Calculated properties

Measurements on W (Im-3m) find a volume of 15.85 Å³/atom (diffraction).
Task: estimate the r2SCAN meta-GGA result for W [Im-3m].
Answer: volume 16.0 Å³ per atom

Task: estimate the TPSS result for cubic rhenium ditelluride [Pa-3] (remark: doubtful: it includes the strain energy of another functional's geometry).
Answer: formation energy 0.29 eV per atom

Task: estimate the DFT (PBE) result for gray antimony (Sb) (biaxially strained by -1% in the (0001) plane).
Answer: energy relative to the unstrained cell 2.021 meV/atom and mean in-plane stress, positive in tension -0.869 GPa

Task: estimate the PET-OMat-S (machine-learned potential) result for GaAlPSb [Pmm2].
Answer: lowest optical phonon at the zone centre (negative if imaginary) 75.22 cm⁻¹

Q: What does PET-OMAD-S (machine-learned potential) give for trigonal lanthanum yttrium oxide [P-3m1] (biaxially strained by +1.6% in the (0001) plane)?
A: The volume is 14.9 Å³ per atom.

Q: What does DFT (PBE) give for trigonal CuZn2O3 [P3m1] (P3m1 site ordering, fraction of unlike pairs = 33%)?
A: The lattice constant a is 3.257 Å, the lattice constant c is 15.95 Å, the density is 5.495 g/cm³ and the mean distance to the nearest neighbour is 1.981 Å.

Q: What does DFT (PBE) give for Cd5S3Se2 [R3m]?
A: The volume is 27.6 Å³ per atom.

Task: estimate the PBE+U result for Pb2CoGe2O7 [P-421m].
Answer: lattice constant a 8.333 Å and lattice constant c 5.485 Å

Q: What does r2SCAN meta-GGA give for rhombohedral ordered LuGa0.5Al0.5O3 [R3]?
A: The lowest optical phonon at the zone centre (negative if imaginary) is 122.8 cm⁻¹.

Q: What does PBE+U give for EuNiSb [Pnma]?
A: The lattice constant a is 7.666 Å, the lattice constant b is 4.595 Å and the lattice constant c is 7.636 Å.

Q: What does PBE+D3(BJ) give for trigonal ordered GeSSe0.5Te0.5 [P3m1]?
A: The density is 5.249 g/cm³, the mean distance to the nearest neighbour is 2.546 Å, the lattice constant a is 3.487 Å, the lattice constant c is 12.49 Å and the mean distance from the Ge site to its 6 nearest neighbours is 2.603 Å.

Task: estimate the DFT (PBEsol) result for monoclinic ordered Ge1.5Si1.5N4 [C2] (biaxially strained by +4.5% in the (100) plane) (remark: doubtful).
Answer: hole mass (harmonic mean over directions) 1.397 m_e